Computed values

| formula | space group | theory | result | measured |
|---|---|---|---|---|
| YLa2O2 | I4/mmm | HSE | single-crystal elastic constant C44 13.39 GPa; Poisson's ratio ν_H in the Hill approximation 0.291; longitudinal wave speed c_L in a polycrystal 3.941 km s⁻¹; aggregate shear-wave velocity V_S 2.140 km s⁻¹; Θ_D (elastic) 230.3 K | - |
| Cr4CN | I-4m2 | MACE-MPA-0 (machine-learned potential) | single-crystal elastic constant C44 70.55 GPa; Poisson's ratio ν_H in the Hill approximation 0.313; longitudinal wave speed c_L in a polycrystal 7.174 km s⁻¹; aggregate shear-wave velocity V_S 3.743 km s⁻¹; Θ_D (elastic) 584.3 K | - |
| Rh5IrCe2B2 | I4/mmm | MACE-MPA-0 (machine-learned potential) | single-crystal elastic constant C44 44.14 GPa; Poisson's ratio ν_H in the Hill approximation 0.363; longitudinal wave speed c_L in a polycrystal 4.992 km s⁻¹; aggregate shear-wave velocity V_S 2.313 km s⁻¹; Θ_D (elastic) 313.7 K | - |
| Ti7As | I4/mmm | PET-MAD-S 1.6 (machine-learned potential) | single-crystal elastic constant C44 60.67 GPa; Poisson's ratio ν_H in the Hill approximation 0.368 | - |
| NbWTiC3 | P3m1 | MACE-MPA-0 (machine-learned potential) | single-crystal elastic constant C44 205.9 GPa; Poisson's ratio ν_H in the Hill approximation 0.278; longitudinal wave speed c_L in a polycrystal 7.644 km s⁻¹; aggregate shear-wave velocity V_S 4.241 km s⁻¹; Θ_D (elastic) 640.0 K | - |
| dicalcium magnesium disilicate | P-42_1m | SevenNet-0 (machine-learned potential) | single-crystal elastic constant C44 20.34 GPa; Poisson's ratio ν_H in the Hill approximation 0.335; longitudinal wave speed c_L in a polycrystal 6.603 km s⁻¹; aggregate shear-wave velocity V_S 3.291 km s⁻¹; Θ_D (elastic) 465.6 K | C44 30 GPa (295 K, piezoelectric resonance) |
| LiScRhSb | F-43m | AM05 | single-crystal elastic constant C44 86.97 GPa; Poisson's ratio ν_H in the Hill approximation 0.274; longitudinal wave speed c_L in a polycrystal 5.316 km s⁻¹; aggregate shear-wave velocity V_S 2.967 km s⁻¹; Θ_D (elastic) 389.6 K | - |
| CuAlSe2 | P42/m | PET-OMat-S (machine-learned potential) | single-crystal elastic constant C44 1.20 GPa; Poisson's ratio ν_H in the Hill approximation 0.287; longitudinal wave speed c_L in a polycrystal 2.259 km s⁻¹; aggregate shear-wave velocity V_S 1.235 km s⁻¹; Θ_D (elastic) 135.8 K | - |